Q: What does DFT (r2SCAN) give for Na2H(BH4) [Pmc21, #26]?
A: The bulk modulus B0 is 15 GPa.

Q: What does r²SCAN+rVV10 give for BaCaAs [I4/mmm, #139]?
A: The density is 4.36 g/cm3, the energy above the lowest-energy combination of other phases is 2 meV per atom, the crystal binding energy relative to isolated atoms is 3.68 eV atom⁻¹ and the density of states at the Fermi level is 0.23 per eV per atom.

Q: What does DFT (r2SCAN) give for La2Ir7 [R-3m]?
A: The mean atomic volume is 18.3 Å3/atom.

Q: What does r²SCAN+rVV10 give for KCuHfSe3 [Cmcm, #63]?
A: The density is 6.13 g/cm3, the energy above the lowest-energy combination of other phases is -28 meV per atom and the crystal binding energy relative to isolated atoms is 4.60 eV atom⁻¹.

Task: estimate the DFT (r2SCAN) result for KCuSe4 [P212121, #19].
Answer: formation energy from the elements -0.48 eV atom⁻¹

Measurements on CrBr3 (R-3) find an ordered moment of 2.83 μB (rhombohedral BiI3 type, for Cr, polarized neutron diffraction) and a saturation magnetisation of 0.35 T (extrapolated to 0 K).
Task: estimate the r²SCAN+rVV10 result for chromium tribromide [R-3, #148].
Answer: max. atomic moment 2.85 μ_B, saturation magnetisation μ_0M_s 0.33 T and FM stabilisation energy against the most favourable competing order 1 meV per magnetic atom

Task: estimate the DFT (r2SCAN) result for CuMg2Mn3O8 [C2/m].
Answer: mean atomic volume 10.5 Å3/atom

Q: What does r²SCAN+U give for MgTiMo2O6 [Imm2, #44]?
A: The max. atomic moment is 1.62 μ_B, the saturation magnetisation μ_0M_s is 0.00 T and the FM stabilisation energy against the most favourable competing order is -31 meV per magnetic atom.

Q: What does DFT (r2SCAN) give for Mn3NiZnGa [P3m1, #156]?
A: The net spin moment is 2.03 Bohr magnetons per atom.

Task: estimate the HSEsol result for Na3AuSe2 [R-3c, #167].
Answer: mean atomic volume 25.5 Å3/atom

Q: What does DFT (r2SCAN) give for InVF3 [R-3]?
A: The calculated minimum direct band gap is 0.67 eV.

Task: estimate the PBE+D3 result for P2NH3S2 [P1].
Answer: formation energy from the elements -0.22 eV atom⁻¹

Q: What does DFT (r2SCAN) give for TlMnSe2 [C2/m, #12]?
A: The mean atomic volume is 28.2 Å3/atom.

Q: What does r²SCAN+rVV10 give for KLu(CO3)2 [C2/c]?
A: The rigidity modulus is 29 GPa and the modulus of elasticity is 77 GPa.

Task: estimate the DFT (r2SCAN) result for kalistrontite (potassium strontium sulfate).
Answer: clamped-ion permittivity ε∞ computed with the r2SCAN functional 2.49

Task: estimate the HSEsol result for CsInSnCl6 [Pna21].
Answer: calculated electronic band gap 4.13 eV

Experiment gives MnO (Fm-3m) a volume of 10.99 Å³/atom (diffraction).
Task: estimate the r²SCAN+U result for zinc blende manganese(II) oxide.
Answer: mean atomic volume 13.2 Å3/atom

Task: estimate the hybrid DFT (HSE06) result for NaTl2AlF6 [Fm-3m, #225].
Answer: calculated electronic band gap 5.68 eV

Task: estimate the DFT (r2SCAN) result for SrNiAl4 [Cmcm, #63].
Answer: rigidity modulus 57 GPa and modulus of elasticity 136 GPa

Task: estimate the hybrid DFT (HSE06) result for Ba3TeF4 [P4/mmm].
Answer: calculated minimum direct band gap 3.34 eV

Q: What does rev-vdW-DF2 give for SrGe2Br6 [R3, #146]?
A: The mean atomic volume is 33.2 Å3/atom.

Task: estimate the DFT (r2SCAN) result for Ba3In2P4 [C2/c, #15].
Answer: formation energy from the elements -1.02 eV atom⁻¹

Measurements on LaFeO3 (Pnma) find an ordered moment of 3.77 μB (powder, for Fe, time-of-flight neutron diffraction) and a saturation magnetisation of 0.008294 T (weak ferromagnetism of canted antiferromagnet).
Q: What does PBE+U give for rhombohedral lanthanum ferrite?
A: The max. atomic moment is 3.82 μ_B, the saturation magnetisation μ_0M_s is 0.00 T and the FM stabilisation energy against the most favourable competing order is -284 meV per magnetic atom.

Q: What does DFT (r2SCAN) give for NaTbO2 [R-3m, #166]?
A: The density is 6.37 g/cm3 and the energy above the lowest-energy combination of other phases is 15 meV per atom.

Task: estimate the DFT-PBE result for MgIrPdGa [F-43m, #216].
Answer: net spin moment 0.00 Bohr magnetons per atom

Q: What does hybrid DFT (HSE06) give for strontium bromide [Pnma, #62]?
A: The calculated minimum direct band gap is 5.64 eV.

Task: estimate the DFT (r2SCAN) result for BaYCu2O5 [P4/mmm, #123].
Answer: max. atomic moment 0.64 μ_B, saturation magnetisation μ_0M_s 0.00 T, magnitude of the spin polarisation P at the Fermi energy 0.0 % and FM stabilisation energy against the most favourable competing order -71 meV per magnetic atom

Task: estimate the DFT (r2SCAN) result for Hf8Fe11Co4Zn [C2/m, #12].
Answer: density 11.27 g/cm3, energy above the lowest-energy combination of other phases 35 meV per atom, crystal binding energy relative to isolated atoms 5.36 eV atom⁻¹ and density of states at the Fermi level 0.51 per eV per atom

Q: What does r²SCAN+U+rVV10 give for MnSbF8 [P21, #4]?
A: The formation energy from the elements is -2.55 eV atom⁻¹.

Task: estimate the DFT (r2SCAN) result for V2MoSi6 [C222, #21].
Answer: mean atomic volume 12.8 Å3/atom

Task: estimate the DFT (r2SCAN) result for KBaTa2S6 [P-3m1, #164].
Answer: density 4.98 g/cm3, crystal binding energy relative to isolated atoms 5.21 eV atom⁻¹ and density of states at the Fermi level 0.03 per eV per atom

Q: What does r²SCAN+rVV10 give for LaPtSb [P63mc, #186]?
A: The mean atomic volume is 26.2 Å3/atom.